First-principles data

AlZr2HfC4 [Pmmm] / PBEsol / K0: 219 GPa
(100) AlInGaN3 surface [C2/m], 22.5 Å film / r²SCAN (remark: doubtful: it includes the strain energy of another functional's geometry) / surface formation energy: 2.3 J/m2
(100) ordered GeS0.75Se1.25 surface [C2], 15.3 Å film / HSE06@PBE / VBM depth below vacuum: 6.4 eV
TiSi2TaC4 [P3m1] / PET-OMat-S (machine-learned potential) / enthalpy of formation: -0.1 eV/atom
NiSi, (001) film, about 11 Å thick, with Al for the outermost Si / LDA / workfunction: 4.0 eV
(100) TiWO4 surface [Imm2], 6.0 Å film / r²SCAN (remark: doubtful: it includes the strain energy of another functional's geometry) / surface formation energy: 0.6 J/m2
SnSeTe, substitutional I on the Se site in a sheet, 25% I / PBE / electronic density of states near the Fermi level (within about 0.4 eV): 0.324 states/eV per atom
Nb5ZrCN5 [P3m1], substitutional O on the N site (site 5 of 5), 20% O / PBE / electronic density of states near the Fermi level (within about 0.4 eV): 0.302 states/eV per atom
(11-20) CuAgI2 surface [P3m1], 10.8 Å film / HSE06 / VBM depth below vacuum: 5.9 eV
MoNbSe4 [P-3m1] / LDA (remark: doubtful) / electronic density of states near the Fermi level (within about 0.4 eV): 0.387 states/eV per atom
(10-10) Zn3Si2GeN6 surface [P31m], 9.4 Å film / r2SCAN+D3(BJ) (remark: doubtful: it includes the strain energy of another functional's geometry) / surface formation energy: 1.5 J/m2
In6Al [C2/m] / PBE / a: 11.65 Å / b lattice parameter: 3.332 Å / lattice parameter c: 9.408 Å / density ρ: 6.509 g cm⁻³ / mean NN distance: 3.162 Å / angle between the a and c axes of the conventional cell: 91.17 degrees
(001) PdSr2O3 surface [Immm], 12.7 Å film / HSE06@PBE / VBM depth below vacuum: 4.1 eV
Mg2Cu3Ag [R-3m] / PET-OMat-S (machine-learned potential) / Debye temperature from elastic constants: 299.2 K
δ-Ni2Al3 [P-3m1], (0001) surface, 9.8 Å film / PET-OMat-S (machine-learned potential) / surface formation energy: 1.7 J/m2
SnCsI2Cl [P4/mmm] / WC (remark: doubtful: it includes the strain energy of another functional's geometry) / E_mix (ref. CsSnI3 and CsSnCl3, both Pm-3m): 6.745 meV atom⁻¹
ZnHgMg2O4 [Pmmm], under +1% of biaxial strain in the (100) plane / optB88-vdW / electronic density of states near the Fermi level (within about 0.4 eV): 0.083 states/eV per atom
ordered FeTe0.75S1.25 [R3] / PBE (remark: doubtful) / E_mix (ref. FeTe2 and FeS2, both Pa-3): 89.23 meV atom⁻¹
SrLiAl [P63/mmc] / PBE / calculated electronic band gap: 0.0 eV
Ni2TiSrSb2 [R3m] / MACE-MPA-0 (machine-learned potential) / K0: 68 GPa
In2GaAs2Sb [P-3m1], neutral As vacancy, under -0.8% of biaxial strain in the (0001) plane (on the ordered crystal's own axes), 24-atom cell, from the pure elements / PET-OMat-S (machine-learned potential) / formation energy E_f: 0.1 eV
In4Ga4Sb3AsBi4 [R3m] / PBEsol / mean atomic volume: 33 A^3/atom
Mg3SnPb2S3Se3 [Cm] / PBE / average distance from Pb to its 6 nearest neighbors: 3.025 Å / average distance from Sn to its 6 nearest neighbors: 3.006 Å
ordered Ge0.8Si0.2 [C2/m], neutral H interstitial, 30-atom cell / LDA / calculated largest eigenvalue gap in the neighborhood of the Fermi level: 0.263 eV / calculated gap between the highest occupied and lowest unoccupied levels: 0.000 eV; vs experiment: undoped Ge0.8Si0.2 (diamond, random alloy, Fd-3m): band gap 0.85 eV (300 K)
Hf2GeSiO8 [I-4], substitutional Zr on the Hf site (site 1 of 2), 1 in 4 / AM05 / calculated largest eigenvalue gap in the neighborhood of the Fermi level: 4.159 eV / calculated gap between the highest occupied and lowest unoccupied levels: 4.159 eV
WMoSi4 [C2/m], (100) surface, 7.8 Å film / PBE (remark: doubtful: it includes the strain energy of another functional's geometry) / surface formation energy: 2.4 J/m2
(001) alpha-TeO2 surface, 5.6 Å film / PBEsol / electron affinity (EA): 4.9 eV
(100) ZrO2 surface [Pca2_1], 7.9 Å film / PBEsol / electron affinity (EA): 3.7 eV; vs experiment: ZrO2 (phase not stated): electron affinity 2.07 eV
ordered PbS0.5Se0.5 [P3m1] / PET-MAD-S 1.6 (machine-learned potential) / elastic stiffness c44: 30.10 GPa / isotropic Poisson ratio (VRH): 0.109 / longitudinal sound velocity vl (polycrystalline): 2.533 km s⁻¹ / vt (polycrystal): 1.677 km s⁻¹ / Debye temperature from elastic constants: 178.7 K
Li3PSeS3 [Cm] / LDA / enthalpy of formation: -1.0 eV/atom
β-GaSe [P63/mmc] / r2SCAN+D3(BJ) / calculated electronic band gap: 1.3 eV; vs experiment: band gap 2.0 eV
(100) ordered GaAs0.2Sb0.8 surface [I-4], 19.0 Å film / HSE06@PBE / electron affinity (EA): 3.9 eV